Computed values

With DFT-r2SCAN, we obtain for the mercury thallium lead bromide HgTl2PbBr4 in C2/m (-1.5% equibiaxial strain in (010)) a ΔE vs. the undeformed cell of 1.171 meV per atom and a mean biaxial stress (tension positive) of -0.369 GPa. Calculations on rhombohedral BaTiO3 in R3m with DFT-r2SCAN yield a lattice parameter a of 5.680 Å, a unit-cell edge length c of 6.993 Å, a theoretical density of 5.947 g/cm³, an average nearest-neighbor distance of 2.052 Å, a shortest bond length from Ti to its first coordination sphere of 1.871 Å and a first-shell Ti bond distance (max.) of 2.164 Å. As measured, BaTiO3 (R3m) has a = 5.655, c = 6.955 Å (diffraction). As measured, BaTiO3 (phase II) has a density of 6.02 g/cm³ (calculated density, as from X-ray cell). With rev-vdW-DF2, we obtain for In2MnCdF6 in Fm-3m (on the lattice of In2MnZnF6) a magnetic moment per atom of 0.50 Bohr magnetons per atom. Calculations on ScZr2Ge6 in P6/mmm with DFT-r2SCAN yield a theoretical density of 6.425 g/cm³, an average nearest-neighbor distance of 2.673 Å, a lattice parameter a of 7.479 Å, a unit-cell edge length c of 3.538 Å and an average Ge-site bond length (3 nearest neighbors) of 2.493 Å. Calculations on the lithium scandium iridium arsenide LiScIrAs in F-43m with vdW-DF3-opt1 yield a cell volume per atom of 14.8 A^3/atom. Calculations on Mo2SSe2Te in R3m (+1.2% equibiaxial strain in (0001)) with MACE-MPA-0+D3(BJ) (machine-learned potential) (remark: without LO-TO splitting) yield a highest-frequency Γ mode without LO–TO splitting of 396 cm-1. With DFT-r2SCAN, we obtain for the Ti-Nb-Ga compound TiNbGa2 in P4/mmm a cell volume per atom of 15.8 A^3/atom. With r2SCAN+SOC, we obtain for the Mg-La-Ag compound Mg2LaAg2 in I4/mmm a formation energy per atom of -0.24 eV per atom.